Computed values

dry ice (carbon dioxide), at a pressure of 2 GPa | HSE06+D3 | cell volume per atom: 13.0 Å³ per atom [measured: CO2 (Pa-3) at ambient pressure: volume 14.82 Å³/atom (150 K, diffraction)]
Mg4Pb (space group P-3m1) | r²SCAN | cell volume per atom: 24.2 Å³ per atom
CrAs3Se6S2 (space group C2/m) | r²SCAN+rVV10 | cell volume per atom: 22.0 Å³ per atom
C$_{13}$H$_{11}$Br$_2$N$_2$Sb (space group Cm) | HSE06 | cell volume per atom: 14.9 Å³ per atom [measured: volume 12.23 Å³/atom (120 K, diffraction)]
Mo2Ru7Co (space group P3m1) | r²SCAN | cell volume per atom: 13.7 Å³ per atom
C$_7$H$_3$F$_2$N (space group P2$_1$/m), at a pressure of 4 GPa | HSE06+D3(BJ) | cell volume per atom: 9.5 Å³ per atom [measured: C7H3F2N (P21/m) at ambient pressure: volume 11.80 Å³/atom (172 K, diffraction)]
AgF$_7$In$_2$ (space group R$\bar{3}$m), under uniaxial strain of -1.5% in the [0001] direction | PBEsol | cell volume per atom: 13.1 Å³ per atom
BaCaSeTe (space group R3m) | PBEsol | cell volume per atom: 33.2 Å³ per atom
GePb$_4$Si$_7$ (space group P3m1), at a pressure of 4 GPa | MACE-MPA-0 (machine-learned potential) (remark: doubtful: it relaxed to a cell whose proportions differ from the given one's by over 8%) | cell volume per atom: 24.9 Å³ per atom
AuRhTa (space group I4mm), -3.6% isotropic strain within the (001) plane | PET-OMat-S (machine-learned potential) | cell volume per atom: 16.1 Å³ per atom
CuPtRhTi (space group Pmmm), at a pressure of 3 GPa | SG4 | cell volume per atom: 13.4 Å³ per atom
MgMo5Se8 (space group F-43m) | vdW-DF3-opt1 | cell volume per atom: 21.3 Å³ per atom
As$_3$Ga$_4$P (space group Amm2) | r²SCAN | cell volume per atom: 22.1 Å³ per atom
TaCr2Co5 (space group Cmmm) | r²SCAN | cell volume per atom: 11.3 Å³ per atom
MoRu$_3$Si$_2$ (space group P4/mmm) | r²SCAN+rVV10 | cell volume per atom: 13.0 Å³ per atom
GeTaV (space group P$\bar{6}$2m) | PBEsol | cell volume per atom: 15.0 Å³ per atom
GeO$_8$Si$_2$Ti (space group Pm) | rigid-ion Morse (force field) | cell volume per atom: 9.1 Å³ per atom
B4 magnesium sulfide, from an initial WZ structure | r²SCAN | cell volume per atom: 22.6 Å³ per atom [measured: MgS (Fm-3m): volume 17.61 Å³/atom (diffraction)]
NiS$_6$V$_2$ (space group C2/m) | r²SCAN+D3(BJ) | cell volume per atom: 16.6 Å³ per atom
PbRh$_2$S$_6$ (space group P$\bar{3}$1m) | PBEsol | cell volume per atom: 18.7 Å³ per atom
CsCl-type uranium arsenide | rVV10 | cell volume per atom: 22.5 Å³ per atom [measured: UAs (Fm-3m): volume 23.96 Å³/atom (diffraction)]
Al$_4$As$_4$InSb (space group R3m), -0.5% isotropic strain within the (0001) plane | MACE-MPA-0 (machine-learned potential) | cell volume per atom: 25.5 Å³ per atom
CGe$_5$Si$_4$ (space group Imm2), -3% isotropic strain within the (001) plane | MACE-MPA-0 (machine-learned potential) | cell volume per atom: 19.0 Å³ per atom
Ag$_6$BiS$_4$SbSe$_4$ (space group P1) | r²SCAN | cell volume per atom: 26.1 Å³ per atom